rock-salt vanadium mononitride (space group Fm-3m) / GFN1-xTB (tight binding) / volume 8.3 Å³/atom; vs experiment: volume = 8.79 Å³/atom (diffraction)
Zr<sub>3</sub>HfSi<sub>4</sub> (space group Pm) / MACE-MPA-0 (machine-learned potential) / volume 17.4 Å³/atom
WCdMg<sub>2</sub>Se<sub>6</sub> (space group Imm2) / PET-OMAD-S (machine-learned potential) / volume 29.4 Å³/atom
hexagonal WO3 (space group P6/mmm), -1% uniaxial strain along [11-20] / PBE / volume 15.3 Å³/atom; vs experiment: unstrained WO3 (P6/mmm): volume = 14.99 Å³/atom (diffraction)
TiZr<sub>2</sub>HfO<sub>8</sub> (space group C2/m) / PBEsol / volume 12.0 Å³/atom
Cu<sub>2</sub>AgPd (space group P4/mmm), under biaxial strain of +0.75% in the (001) plane / SevenNet-0 (machine-learned potential) / volume 14.3 Å³/atom
Si<sub>2</sub>CGe (space group P-4m2) / LAK / volume 15.5 Å³/atom
anti-rutile dititanium nitride / PBE / volume 12.4 Å³/atom; vs experiment: volume = 12.37 Å³/atom (diffraction)
Ni<sub>6</sub>VHf (space group P-6m2) / PBEsol / volume 11.6 Å³/atom
GaInP<sub>2</sub> (space group P3m1) / revTPSS / volume 23.0 Å³/atom
Ga<sub>10</sub>Fe<sub>2</sub>HfSr (space group Pmmm) / PBE / volume 17.7 Å³/atom
Ti<sub>2</sub>HfPb<sub>3</sub>O<sub>9</sub> (space group P4mm) / LAK / volume 13.7 Å³/atom
Ca<sub>2</sub>Si<sub>2</sub>AsP<sub>2</sub>Cl<sub>3</sub> (space group Cm) / PBEsol / volume 23.9 Å³/atom
SnZnMgO<sub>4</sub> (space group Imma), under biaxial strain of +0.8% in the (001) plane / PBEsol / volume 11.5 Å³/atom
TiFe<sub>2</sub>PbO<sub>6</sub> (space group R3), under biaxial strain of -0.5% in the (0001) plane / PBEsol / volume 11.2 Å³/atom
AlCuPt (space group I4mm), at 9 GPa / PBEsol / volume 12.8 Å³/atom